DFT results

We ran vdW-DF on tetragonal PbSnPd₅ (P4/mmm, No. 123) (on the lattice of Pd5SnGe) and found that its density of states within about 0.2 eV of the Fermi level is 0.200 states/eV per atom.

When 3R-tantalum disulphide is calculated with BEEF-vdW, the density of states within about 0.2 eV of the Fermi level is 0.809 states/eV per atom and the mean Fermi velocity is 2.465 10⁵ m/s.

When tetragonal ordered Sn₀.₇₅Si₀.₂₅ (I4̄2d, No. 122) is calculated with hybrid DFT (HSE06), the density of states within about 0.2 eV of the Fermi level is 0.407 states/eV per atom.

We ran hybrid DFT (HSE06) on Sn2ZrS4Te2 (P-3m1) (-1.5% uniaxial strain along [11-20]) and found that its density of states within about 0.2 eV of the Fermi level is 0.183 states/eV per atom.

When W2Ru (I4/mmm) is calculated with SCAN+rVV10, the density of states within about 0.2 eV of the Fermi level is 0.990 states/eV per atom and the mean Fermi velocity is 4.550 10⁵ m/s.

When hexagonal Ru₂Si (P6₃/mmc, No. 194) is calculated with DFT (PBEsol), the density of states within about 0.2 eV of the Fermi level is 1.312 states/eV per atom.

We ran DFT (PBEsol) on tetragonal Fe₂Pr₂O₃Se₂ (I4/mmm, No. 139) (remark: doubtful) and found that its density of states within about 0.2 eV of the Fermi level is 2.173 states/eV per atom.

We ran rVV10 on tetragonal FeMn₂Nb (P4/mmm, No. 123) (on the lattice of NbRu2Fe) and found that its density of states within about 0.2 eV of the Fermi level is 1.477 states/eV per atom, its mean Fermi velocity is 2.278 10⁵ m/s, its spin polarisation near the Fermi level is 5.21 %, its largest spin moment on one atom is 2.284 μB, its magnetocrystalline anisotropy (positive for an easy axis) is -0.005 meV/atom and its magnetocrystalline anisotropy per volume (positive for an easy axis) is -0.057 MJ/m³.

We ran DFT (LDA) on trigonal W₂N (ditungsten nitride) (P3̄1m, No. 162) (on the lattice of Cr2N) and found that its density of states within about 0.2 eV of the Fermi level is 0.400 states/eV per atom.

When orthorhombic AlCuNi (Imma, No. 74) (at 3 GPa) is calculated with DFT (LDA), the density of states within about 0.2 eV of the Fermi level is 0.478 states/eV per atom.

We ran DFT (PBEsol) on tetragonal Pt₃OsY₂Si₄ (P4̄m2, No. 115) and found that its density of states within about 0.2 eV of the Fermi level is 0.323 states/eV per atom.

We ran hybrid DFT (HSE06) on rhombohedral In₄NSb₃ (R3m, No. 160) (at 3 GPa) and found that its density of states within about 0.2 eV of the Fermi level is 0.125 states/eV per atom.

When rhombohedral PtCoTi₂Si₂ (R3m, No. 160) is calculated with vdW-DF-cx, the density of states within about 0.2 eV of the Fermi level is 0.640 states/eV per atom.

We ran BEEF-vdW on tetragonal Zn₄NiPt₅ (P4/mmm, No. 123) and found that its density of states within about 0.2 eV of the Fermi level is 0.540 states/eV per atom, its spin polarisation near the Fermi level is -39.62 % and its largest spin moment on one atom is 0.709 μB.

We ran rVV10 on rhombohedral GeSi₈C (R3m, No. 160) and found that its density of states within about 0.2 eV of the Fermi level is 0.052 states/eV per atom.

We ran hybrid DFT (HSE06) on cubic Cu₃Ta (Fm3̄m, No. 225) and found that its density of states within about 0.2 eV of the Fermi level is 0.254 states/eV per atom, its mean Fermi velocity is 5.714 10⁵ m/s, its shear modulus (Hill average) is 56.01 GPa, its Young's modulus (Hill average) is 151.9 GPa and its Poisson's ratio (Hill average) is 0.356.

We ran WC on rhombohedral ordered BaGa₀.₅Al₀.₅ (R3m, No. 160) (remark: doubtful) and found that its density of states within about 0.2 eV of the Fermi level is 0.692 states/eV per atom and its mean Fermi velocity is 2.449 10⁵ m/s.

We ran GAM on orthorhombic TiW₅Ta (Fmm2, No. 42) and found that its density of states within about 0.2 eV of the Fermi level is 0.681 states/eV per atom.

We ran MS0 on TaV3Pt4 (Pmm2) and found that its density of states within about 0.2 eV of the Fermi level is 0.688 states/eV per atom.

When a sheet of TaMoS2Se2 (+1% uniaxial strain along a shortest lattice vector) is calculated with hybrid DFT (HSE06), the density of states within about 0.2 eV of the Fermi level is 0.259 states/eV per atom, the energy relative to the unstrained cell is 1.643 meV/atom and the uniaxial stress, positive in tension is 1.242 N/m.

When orthorhombic Fe₅Cr₃ (Cmmm, No. 65) (-1% biaxial strain in the (001) plane) is calculated with DFT (r2SCAN) (remark: doubtful), the density of states within about 0.2 eV of the Fermi level is 0.960 states/eV per atom, the spin polarisation near the Fermi level is -25.69 % and the largest spin moment on one atom is 2.287 μB.

When cubic Mn₃Si (trimanganese silicide) (Pm3̄n, No. 223) (on the lattice of Mo3Si) is calculated with HISS, the density of states within about 0.2 eV of the Fermi level is 0.314 states/eV per atom, the spin polarisation near the Fermi level is -24.62 % and the largest spin moment on one atom is 4.034 μB. As measured, unstrained Mn3Si (Fm-3m) has an ordered moment of 1.72 μB (single crystal, for Mn, single-crystal neutron diffraction).

We ran DFT (r2SCAN) on trigonal In₃Pd₄Y₂ (P3̄m1, No. 164) and found that its density of states within about 0.2 eV of the Fermi level is 0.417 states/eV per atom.

We ran revTPSS on tetragonal InMnNb₂ (P4/mmm, No. 123) (-0.5% biaxial strain in the (001) plane) and found that its density of states within about 0.2 eV of the Fermi level is 0.729 states/eV per atom and its mean Fermi velocity is 3.662 10⁵ m/s.

When hexagonal AlCoU (P6̄2m, No. 189) is calculated with DFT (PBEsol), the density of states within about 0.2 eV of the Fermi level is 1.439 states/eV per atom, the spin polarisation near the Fermi level is 48.40 % and the largest spin moment on one atom is 0.953 μB.

We ran DFT (LDA) on tetragonal Ga₂InSe₄ (P4̄2m, No. 111) (remark: doubtful: it relaxed to a cell whose proportions differ from the given one's by over 8%) and found that its density of states within about 0.2 eV of the Fermi level is 0.362 states/eV per atom.

We ran DFT (PBEsol) on tetragonal Al₄Cu₃La₂Mg (P4̄m2, No. 115) (-3.6% biaxial strain in the (100) plane, other dimensions held) and found that its density of states within about 0.2 eV of the Fermi level is 0.673 states/eV per atom, its energy relative to the unstrained cell is 29.87 meV/atom and its mean in-plane stress, positive in tension is -7.636 GPa.

We ran DFT (r2SCAN) on rhombohedral SnBi₂PtO₆ (R3, No. 146) and found that its density of states within about 0.2 eV of the Fermi level is 0.464 states/eV per atom.

When PtPd2Au (P4/mmm) (+3% biaxial strain in the (001) plane) is calculated with DFT (LDA), the density of states within about 0.2 eV of the Fermi level is 1.389 states/eV per atom, the mean Fermi velocity is 2.872 10⁵ m/s and the mean in-plane stress, positive in tension is 3.835 GPa.

When hexagonal Cu₅Ta (P6̄2m, No. 189) is calculated with TPSS, the density of states within about 0.2 eV of the Fermi level is 0.443 states/eV per atom.

We ran optB88-vdW on Nb (Pm-3n) and found that its density of states within about 0.2 eV of the Fermi level is 1.438 states/eV per atom.

We ran DFT (LDA) on Co3Pd5 (P4/mmm) and found that its density of states within about 0.2 eV of the Fermi level is 1.045 states/eV per atom, its spin polarisation near the Fermi level is -67.73 %, its shear modulus (Hill average) is 99.91 GPa, its Young's modulus (Hill average) is 262.1 GPa, its elastic constant C11 is 396.6 GPa and its elastic constant C12 is 113.2 GPa.